Formula, Symmetry, experimental value, Functional, V/N [Å^3/atom]
alpha-PbF2, Pnma, volume 16.01 Å³/atom (diffraction), r2SCAN, 15.9